First-principles data

Calculations on Li2TlInS4 (I-4) with HSE06 yield a calculated minimum direct band gap of 2.58 eV, a calculated SOC-corrected band gap of 2.56 eV and a calculated min. direct gap (incl. SOC) of 2.56 eV.
With HSE06, we obtain for cubic Ag2ZrTeO6 (Fm-3m) a calculated minimum direct band gap of 3.72 eV, a calculated SOC-corrected band gap of 3.37 eV and a calculated min. direct gap (incl. SOC) of 3.71 eV.
Calculations on monoclinic Tl2Cr2TeSe6 (C2/m) with HSE06 yield a calculated minimum direct band gap of 0.91 eV.
With r²SCAN, we obtain for cubic Li6GeBr8 (Fm-3m) a calculated minimum direct band gap of 3.67 eV.
With HSE06, we obtain for orthorhombic CsLiAc2O4 (cesium lithium actinium oxide) (Cmcm) a calculated minimum direct band gap of 4.49 eV, a calculated SOC-corrected band gap of 4.14 eV and a calculated min. direct gap (incl. SOC) of 4.30 eV.
Calculations on elpasolite Cs2NaFeCl6 with HSE06 yield a calculated minimum direct band gap of 3.11 eV. In experiments on it, the band gap is 2.07 eV.
With HSE06, we obtain for tetragonal LiMgVF6 (lithium magnesium vanadium fluoride) (P42nm) a calculated minimum direct band gap of 3.71 eV.
Calculations on monoclinic SrGaO2Cl (C2/m) with HSE06 yield a calculated minimum direct band gap of 5.52 eV and a calculated SOC-corrected band gap of 5.10 eV.
With HSE06, we obtain for monoclinic Rb2Er2HfTe6 (rubidium erbium hafnium telluride) (C2/m) (remark: 4f levels left out) a calculated minimum direct band gap of 2.01 eV, a calculated SOC-corrected band gap of 1.11 eV and a calculated min. direct gap (incl. SOC) of 1.64 eV.
With GW (G₀W₀@r2SCAN), we obtain for rhombohedral GaAlAsP (R3m) a calculated minimum direct band gap of 2.35 eV, a QP renormalization factor Z_VBM of 0.78, a Z factor at the conduction band edge of 0.79, a calculated SOC-corrected band gap of 2.28 eV and a calculated min. direct gap (incl. SOC) of 2.28 eV.
Calculations on tetragonal In2Te2S (I41md) with r2SCAN+rVV10 yield a calculated minimum direct band gap of 1.47 eV and a calculated SOC-corrected band gap of 1.39 eV.
Calculations on triclinic HfTiO4 (hafnium titanium oxide) (P-1) with HSE06 yield a calculated minimum direct band gap of 5.04 eV, a calculated SOC-corrected band gap of 4.91 eV and a calculated min. direct gap (incl. SOC) of 5.04 eV. In the lab, HfTiO4 (orthorhombic, Pbcn) shows an optical gap of 3.42 eV (film, annealed, indirect allowed transition, XPS Hf:Ti 0.38:0.62, optical absorption).